Calculated properties

At the r²SCAN+rVV10 level, ScSI (#59) shows a magnetic moment per atom of 0.0 Bohr magnetons per atom.
According to r²SCAN+rVV10, ordered KBr0.5Cl2.5 (#166) has a magnetic moment per atom of 0.0 Bohr magnetons per atom.
At the r2SCAN level, LiIrPtAl (#216) shows a calculated E_g of 0.0 eV.
At the r²SCAN, of the electrons alone, at long wavelengths level, Bi2Ge2S5 (P-3m1) shows a refractive index anisotropy (Δn) of 1.024 and an optical refractive index of 4.095.
At the BEEF-vdW, an upper bound level, Sr2CaC3S (#4) shows a potential well depth ΔE of the polar state of -4.1 meV/atom.
At the a learned potential, which relaxed it where DFT didn't level, Mg3IrAl3Si2 (P-62m) shows a V (MLIP-relaxed) of 16.92 Å³/atom, a formation energy ΔE_f predicted by a machine-learned interatomic potential (MLIP) for its own relaxed structure of -0.363 eV/atom and a MLIP E_hull (MLIP-relaxed structure) of 55 meV/atom.
According to r2SCAN, BaCuIn6 (P4/mmm) has a calculated density of 6.98 g/cc, a formation energy ΔE_cp relative to the most competing phases of 26 meV/atom, a cohesive energy E_c of 2.86 eV/atom and an electronic DOS g(E_F) of 0.24 per eV per atom.
According to PBE, AlSi3As (#9) has a volume per atom of 22 Å³/atom.
According to r²SCAN+rVV10, BaSrAu2Sb2 (#187) has a formation energy from the elements of -1.0 eV/atom.
According to phonons alone in PBEsol, at 300 K, SrAgCd (#44) has an electron mean free path at 300 K of 8.2 nm.
At the PBEsol level, CaZrTcH6 (F-43m) shows a volume per atom of 9 Å³/atom.
At the r2SCAN level, griceite (lithium fluoride) (remark: without LO-TO splitting) shows a top zone-centre optical mode of 319 1/cm. As measured, it has a highest zone-centre phonon of 305.2 cm⁻¹.
According to PBE, Rb2C6H (#166) has a calculated density of 2.74 g/cc, a formation energy ΔE_cp relative to the most competing phases of 19 meV/atom, a cohesive energy E_c of 5.71 eV/atom and an electronic DOS g(E_F) of 0.27 per eV per atom.
According to r²SCAN+rVV10, Ba3Mn2Cd4Sb6 (C2/m) has a volume per atom of 31 Å³/atom.
According to r²SCAN+rVV10, geikielite (MgTiO3) (R-3) (no spin) has a calculated density of 3.93 g/cc and a cohesive energy E_c of 6.35 eV/atom. As measured, MgTiO3 (hexagonal, R-3) has a density of 3.91 g/cm³.
At the HSE06 level, RbSbB2O6 (Pmn21) shows a calculated E_g of 4.8 eV.
According to at 1064 nm, r²SCAN carried to HSE06's gap by Miller's rule, K2TeO3 (potassium tellurite) (#173) (wavelength: 1064) has a largest phase-matchable effective SHG coefficient at 1064 nm of 1.16 pm/V, a phase-matched figure of merit d_eff²/n³ at 1064 nm of 0.304 pm²/V², a powder SHG coefficient at 1064 nm of 2.06 pm/V and a max. d_SHG (all polarizations parallel, λ = 1064 nm) of 2.94 pm/V.
At the r2SCAN level, LuRh3H8 (#221) shows an electronic DOS g(E_F) of 0.13 per eV per atom.
At the r2SCAN level, berndtite (tin(IV) sulfide) (#164) shows a calculated density of 4.14 g/cc and a cohesive energy E_c of 3.55 eV/atom. In the lab, it shows a density of 4.5 g/cm³ (berndtite, synthetic) and a cohesive energy of 3.49 eV per atom (heats of formation).
At the linear response in PBEsol level, Ir4Te7Se (P3m1) shows a λ_ep of 0.86.
According to HSE06, Sr2Pb (#62) has a calculated E_g of 0.3 eV.
At the r²SCAN+rVV10 level, MgCr2O7 (magnesium dichromate) (#148) shows a volume per atom of 16 Å³/atom.
According to r²SCAN+rVV10 with independent particles and r²SCAN+rVV10's gap, where absorption reaches 1 per μm, Na2Li2CaP2 (R-3m) (remark: by direct transitions alone, 0.52 eV above the indirect gap) has an absorption onset (α = 1 μm⁻¹) of 2.13 eV.
At the PBEsol level, Sb2Se2S (#11) shows a formation energy from the elements of -0.3 eV/atom.
According to PBEsol, ScTc3C (Pm-3m) (wavelength: 633, thickness: 10) has a smallest principal plasma frequency ħω_p of 5.01 eV, a middle principal plasma frequency normalised by the highest of 1, a power reflection coefficient at 633 nm of 44 %, a −Re(ε)/Im(ε) at a wavelength of 633 nm of 0.00, a lightness L* of 75 and an a* (+ red, − green) of -2.
At the r²SCAN+rVV10 level, SmCuO2 (R-3m) shows a formation energy from the elements of -2.5 eV/atom.
According to r²SCAN+rVV10, CaCuICl2 (P-3m1) has a calculated density of 3.69 g/cc, a formation energy ΔE_cp relative to the most competing phases of 27 meV/atom and a cohesive energy E_c of 3.82 eV/atom.
At the anisotropic Eliashberg theory in PBEsol level, Ti3Mo2In (#123) shows a critical temperature within the anisotropic Migdal–Eliashberg formalism of 3.5 K.
At the isotropic Eliashberg theory in r²SCAN level, Ba4Pt3Si (#38) shows a superconducting critical temperature T_c (isotropic Migdal–Eliashberg, r2SCAN) of 0.8 K.
According to PBEsol, Ra3SrBi2 (#71) has a calculated density of 7.25 g/cc and an electronic DOS g(E_F) of 0.66 per eV per atom.
According to r²SCAN's bands fitted to HSE06's (with spin-orbit coupling), Rb2Ca2TeO6 (#12) has a band-gap energy of the bands employed, from HSE06 with spin-orbit coupling (SOC) of 4.39 eV.
According to r²SCAN+rVV10, LaBr (lanthanum monobromide) (#166) has a volume per atom of 28 Å³/atom.